compound & space group & system & functional & remark & result & expt. \\
\hline
molybdenum tetraboride & Immm & under biaxial strain of -1% in the (001) plane & DFT (PBEsol) & - & cell volume per atom 8.2 A^3/atom & - \\
Al2N4ScY & R-3m & - & PET-OMAD-S+D3(BJ) (machine-learned potential) & without LO-TO splitting & highest Γ-point phonon frequency 725 cm^-1 & - \\
tantalum ditelluride & - & two-dimensional structure & DFT (PBE) & - & work function 4.91 eV & - \\
copper(II) selenide & F-43m & lattice parameters set to CuS values & PET-MAD-S 1.6 (machine-learned potential) & without LO-TO splitting & highest Γ-point phonon frequency 290 cm^-1 & unstrained CuSe (hexagonal CuSe, P63/mmc): highest zone-centre phonon = 262 cm⁻¹ (powder, micro-Raman spectroscopy) \\
MoO9RuW & P4mm & under biaxial strain of +1% in the (110) plane & DFT (PBEsol) & doubtful & density of states within about 0.4 eV of the Fermi energy 0.304 states/eV per atom & - \\
cinnabar CdTe & P3121 & - & DFT (PBE) & - & cell volume per atom 32.2 A^3/atom & CdTe (F-43m): volume = 34.01 Å³/atom (diffraction) \\
Li2NaBi & Fm-3m & - & RPBE & - & calculated minimum direct band gap 0.380 eV & - \\
CoPdSi2 & Pmc21 & - & PET-OMat-S (machine-learned potential) & - & minimum optical phonon frequency ω_min at the Γ point (imaginary modes negative) 114.6 cm^-1 & - \\